- monoclinic WTi4 (C2/m), with the lattice vectors of WMo4: r2SCAN (remark: without LO-TO splitting) highest Γ-point phonon frequency 255 cm^-1
- chalcopyrite silver gallium sulfide, (110) biaxial strain, ε = -3%: r2SCAN (remark: without LO-TO splitting) highest Γ-point phonon frequency 379 cm^-1; vs experiment: unstrained AgGaS2 (I-42d): highest zone-centre phonon 368.3 cm⁻¹ (E(TO) mode)
- cubic Pd7Li (Fm-3m): PBEsol (remark: without LO-TO splitting) highest Γ-point phonon frequency 345 cm^-1
- Cd8S6SeTe (R3m), +1% uniaxial strain along [0001]: PET-OMAD-S (machine-learned potential) (remark: without LO-TO splitting) highest Γ-point phonon frequency 289 cm^-1
- orthorhombic monochlorosilane (Cmc2_1), at 4 GPa: rVV10 (remark: without LO-TO splitting) highest Γ-point phonon frequency 2309 cm^-1
- V2H (C222): PBEsol (remark: without LO-TO splitting) highest Γ-point phonon frequency 1574 cm^-1
- cubic magnesium silicide (Fm-3m): vdW-DF2 (remark: without LO-TO splitting) highest Γ-point phonon frequency 251 cm^-1; vs experiment: highest zone-centre phonon 267 cm⁻¹ (at 300 K)
- tetragonal ordered Sn0.5Ge0.5As (I-42d): r2SCAN (remark: doubtful: it relaxed to a cell whose proportions differ from the given one's by over 8%; without LO-TO splitting) highest Γ-point phonon frequency 251 cm^-1
- trigonal InGaAl4P6 (P3m1), (0001) biaxial strain, ε = -3%: r2SCAN (remark: without LO-TO splitting) highest Γ-point phonon frequency 496 cm^-1
- tetragonal HgZnSn2Bi4 (I-4): PET-OMAD-S (machine-learned potential) (remark: without LO-TO splitting) highest Γ-point phonon frequency 163 cm^-1
- rhombohedral Pt2Co3 (R-3m), with the lattice vectors of Pt2Cu3: r2SCAN (remark: without LO-TO splitting) highest Γ-point phonon frequency 259 cm^-1
- trigonal K2AgIrCl6 (P-3m1), under uniaxial strain of +1% in the [1-100] direction: r2SCAN (remark: without LO-TO splitting) highest Γ-point phonon frequency 317 cm^-1